Simulation summary

With GGA-PBEsol, we obtain for AlB2-type VB₂ (P6/mmm, #191) (ε_[112̄0] = -0.75%, uniaxial) a lowest zone-center optical phonon frequency (negative if imaginary) of 483.9 1/cm, an e-ph coupling constant of 0.310 and an electronic MFP λ_e (T = 300 K) of 9.849 nm.
Calculations on sphalerite-type CdSe with r²SCAN yield a volume of 28.9 Å³ per atom. In the lab, CdSe (P63mc) shows a volume of 28.05 Å³/atom (diffraction).
Calculations on intermetallic CoAl (Pm3̄m, #221) (in the IrAl lattice) with r²SCAN yield a net spin moment of 0.23 μB/atom.
With DFT-LDA, we obtain for vanadium iron antimonide (VFeSb) (F4̄3m, #216) (under an applied pressure of 6 GPa) a volume of 14.9 Å³ per atom.
With GGA-PBEsol, we obtain for NiAs-type IrSn (P6₃/mmc, #194) an in-plane ρλ product of 9.989 10⁻¹⁶ Ω m² and a ρ_0 × λ (∥ c) of 14.72 10⁻¹⁶ Ω m².
Calculations on ThCr2Si2-type BaNi₂As₂ with PET-OMat-S (machine-learned potential) yield a volume of 20.3 Å³ per atom.
Calculations on GaBAs₂ (P4̄m2, #115) (ε_[110] = -2.4%, uniaxial) with GGA-PBEsol yield a volume of 17.7 Å³ per atom.
With GGA-PBEsol, we obtain for rock-salt BaTe (Fm3̄m, #225) (biaxial ε_∥ = +1%, (001) plane) a mass density of 5.155 g/cm³, a mean distance to the closest neighbouring atom of 3.466 Å, a shortest center-to-vertex distance in the Ba coordination polyhedron of 3.466 Å, a distance from Ba to its farthest first-shell neighbor of 3.509 Å and a lattice strain perpendicular to the (001) planes of -0.220 %. When unstrained BaTe (Fm-3m) is measured, the density is 5.13 g/cm³ (298 K).
With GGA-PBEsol, we obtain for B2 GaRu (Pm-3m) a volume of 13.4 Å³ per atom. Experimentally, it has a volume of 13.64 Å³/atom (diffraction).
With GGA-PBEsol, we obtain for ordered In₀.₅Al₀.₅N (R3m, #160) an average electron effective mass of 0.13 m₀.
Calculations on rock-salt PbSe (Fm-3m) with GGA-PBEsol (remark: without LO-TO splitting) yield a highest optical phonon frequency at Γ of 49 1/cm. In experiments on it, the zone-centre TO phonon is 44 cm⁻¹ (300 K).
Calculations on cubic Laves phase LaAl2 (Fd-3m) with SCAN yield an electronic density of states near the Fermi level (within about 0.2 eV) of 0.571 states/eV per atom.
Calculations on intermetallic WTaCuAl₅ (P4/mmm, #123) with r²SCAN yield a calculated energy gap of 0.00 eV.
Calculations on fluorite-type LaH2 (Fm-3m) with r²SCAN yield an electronic density of states near the Fermi level (within about 0.2 eV) of 0.305 states/eV per atom, an average Fermi velocity of 5.327 10⁵ m/s, a direction-averaged Drude plasma frequency of 3.966 eV and a direction-averaged ρλ of 17.41 10⁻¹⁶ Ω m². Experimentally, LaH2 (Fm-3m) has a plasma energy of 3.88 eV (film, ellipsometry).
Calculations on BaAlGeH (P3m1, #156) (biaxial ε_∥ = -1%, (0001) plane) with GGA-PBE yield an average electron effective mass of 0.26 m₀.
With GGA-PBE, we obtain for InScN2 (R3m) (remark: doubtful: it includes the strain energy of another functional's geometry) an E_form of -0.74 eV atom⁻¹.
Calculations on HfZr₂CN₂ (P3m1, #156) with GGA-PBEsol yield an electronic density of states near the Fermi level (within about 0.2 eV) of 0.286 states/eV per atom, a Voigt–Reuss–Hill shear modulus of 174.9 GPa, an E_Hill of 429.1 GPa, an elastic stiffness c11 of 488.5 GPa, an elastic stiffness c12 of 136.2 GPa and an elastic stiffness c13 of 162.6 GPa.
With r²SCAN, we obtain for CaC2-type SrC₂ an E_form of -0.22 eV atom⁻¹. In experiments on SrC2 (I4/mmm), the formation enthalpy is -18 kcal/mol (298 K).
Calculations on GaBP₂ (P3m1, #156) with PBEsol+D3 yield an E_form of -0.14 eV atom⁻¹.
With GGA-PBEsol, we obtain for intermetallic ZrSc₃Ru₄ (Im3̄m, #229) a calculated energy gap of 0.00 eV.
Calculations on intermetallic WMoCuAl₅ (P4/mmm, #123) with GGA-PBEsol (remark: doubtful) yield an electrical resistivity at 300 K of 24.1 μΩ cm.
With GGA-PBEsol, we obtain for intermetallic AuIn₂ (Fm3̄m, #225) (biaxial ε_∥ = +2%, (111) plane) an electronic density of states near the Fermi level (within about 0.2 eV) of 0.351 states/eV per atom, an average Fermi velocity of 11.25 10⁵ m/s, a direction-averaged Drude plasma frequency of 7.198 eV, a basal-plane Drude plasma energy ħω_p of 7.267 eV, a Drude plasma energy ħω_p along the c axis of 7.059 eV and a direction-averaged ρλ of 11.68 10⁻¹⁶ Ω m².
With PET-OMAD-S (machine-learned potential), we obtain for antifluorite Na₂O (remark: without LO-TO splitting) a highest optical phonon frequency at Γ of 274 1/cm.
Calculations on calcite-type ScBO₃ with GGA-PBEsol (remark: without LO-TO splitting) yield a highest optical phonon frequency at Γ of 1216 1/cm.
Calculations on B1 BaSe (under an applied pressure of 2 GPa) with HSE06@PBE yield a calculated minimum direct band gap of 2.832 eV. Experimentally, BaSe (NaCl structure, Fm-3m) at ambient pressure has a smallest direct gap of 3.66 eV (2 K, at X).
With GLLB-SC, we obtain for layered LiRhO₂ (R3̄m, #166) a calculated minimum direct band gap of 2.810 eV.
Calculations on rock-salt CsF with DFT-LDA yield a v_L (polycrystal) of 3.111 km/s, a transverse sound velocity v_t of the polycrystalline aggregate of 1.519 km/s and a Debye temperature derived from elastic moduli of 175.2 K. In the lab, it shows a Debye temperature of 245 K.
Calculations on ordered CsI₀.₂₅Cl₀.₇₅ (Im3̄m, #229) with HSE yield a calculated energy gap of 5.68 eV.
Calculations on Al4Sb3As (R3m) with GGA-PBEsol yield a lowest zone-center optical phonon frequency (negative if imaginary) of 41.49 1/cm, a mean κ_lat (T = 300 K) of 26.09 W m⁻¹ K⁻¹, an in-plane (⊥ c) lattice thermal conductivity at 300 K of 28.04 W m⁻¹ K⁻¹ and a mean phonon thermal conductivity κ_ph at 300 K, excluding phonon-isotope scattering of 26.52 W m⁻¹ K⁻¹.
With Stillinger-Weber (force field), we obtain for wurtzite ZnS (biaxial ε_∥ = +1.5%, (0001) plane) a volume of 20.0 Å³ per atom. As measured, unstrained ZnS (P63mc) has a volume of 19.81 Å³/atom (diffraction).
With GGA-PBEsol, we obtain for layered hexagonal MgMoN₂ (biaxial ε_∥ = -1%, (0001) plane) a calculated minimum direct band gap of 1.717 eV.
With TASK, we obtain for hexagonal Na3Sb (P63/mmc) a direction-averaged hole mass m_h (harmonic mean) of 0.637 m₀.